Simulation summary

Q: What does r2SCAN+U give for manganous fluoride (MnF2) (Pca2_1, no. 29)?
A: The average volume per atom is 11.8 Å³ per atom.
In experiments on MnF2 (P42/mnm), the volume is 13.10 Å³/atom (diffraction).

Task: estimate the DFT (r2SCAN) result for La8Ru2Bi7 (R-3m).
Answer: average volume per atom 34.3 Å³ per atom

Task: estimate the DFT (r2SCAN) result for Ca9H16O18 (C2/m, no. 12).
Answer: average volume per atom 11.4 Å³ per atom

Q: What does DFT (r2SCAN) give for KZnSiO2(BO3) (P212121)?
A: The average volume per atom is 14.4 Å³ per atom.